First-principles data

| Compound | Symmetry | Case | Method | Remark | Result | experimental value |
|---|---|---|---|---|---|---|
| α-NiS | - | (10-10)-oriented surface, 6.0 Å slab | SevenNet-0 (machine-learned potential) | - | E_surf 0.1 J/m^2 | - |
| B-type Y2O3 | - | (100)-oriented surface, 4.5 Å slab | PBE | - | calculated direct band gap 3.488 eV | bulk Y2O3 (bixbyite, Ia-3): band gap 5.5 eV |
| BaSrTiO4 | I4mm | (100) surface, 3.9 Å film | rigid-ion Morse (force field) | - | E_surf 1.0 J/m^2 | - |
| SnGe2O6 | C2, monoclinic | - | LDA | - | G_VRH 16.67 GPa; E_VRH 43.46 GPa; highest Gamma-point phonon wavenumber of the calculated cell 871.2 cm-1; VRH Poisson's ratio 0.304; aggregate compressional wave velocity VP 3.496 km s⁻¹; polycrystalline shear wave velocity 1.856 km s⁻¹ | - |
| rh-In2O3 | - | (0001)-oriented surface, 7.2 Å slab | HSE06@PBE | - | electron affinity 4.9 eV | In2O3 (Ia-3): electron affinity 4.5 eV |
| InAuNiSn | P3m1, trigonal | - | PBEsol | - | density of electronic states g(E) within roughly 0.2 eV on either side of the Fermi level 0.503 states/eV per atom; average Fermi velocity 7.617 10⁵ m/s | - |
| SnS | Pnma, orthorhombic | (010)-oriented surface, 10.0 Å slab | PBE0@PBE | - | E_vac − E_VBM 5.6 eV | SnS (Pnma): ionisation energy 4.71 eV (single crystal, 300 K, XPS) |
| PtSeTe | Cm, monoclinic | Sb_{Te} (site 1 of 3), substituted fraction x = 1/9 | LDA | - | density of electronic states g(E) within roughly 0.4 eV on either side of the Fermi level 0.341 states/eV per atom | - |
| matlockite-type LaOCl | - | S_{Cl}, substituted fraction x = 1/8 | PBE | - | substitution energy 3.0 eV | - |
| ferroelectric LiNbO3 | R3c, rhombohedral | (11-20)-oriented surface, 10.1 Å slab | SevenNet-l3i5 (machine-learned potential) | - | E_surf 0.9 J/m^2 | - |
| MgCd4ZnO6 | Cm, monoclinic | - | revPBE | - | atomic volume 13 Å³/atom | - |
| TiNbO4 | Cmmm, orthorhombic | (010)-oriented surface, 10.0 Å slab | LDA | - | density of electronic states g(E) within roughly 0.2 eV on either side of the Fermi level 0.555 states/eV per atom | - |
| antifluorite Rb2Se | Fm-3m, cubic | (110)-oriented surface, 11.5 Å slab | r²SCAN | - | electron affinity 1.4 eV | - |
| TaNbO5 | Cm, monoclinic | (010)-oriented surface, 9.6 Å slab | PBE | - | calculated direct band gap 2.185 eV | - |
| HfTiSe4 | C2/m, monoclinic | atomically thin sheet, 2 ML | r²SCAN | - | E_vac − E_VBM 5.6 eV | - |
| Sc3InN4 | I4/mmm, tetragonal | C_{N} (next to 2 In and 4 Sc), doped with 12.5% carbon | PBEsol | doubtful | net magnetic moment of the simulation cell (spin only) 0.154 Bohr magnetons; largest local magnetic moment (spin contribution) 0.036 Bohr magnetons | - |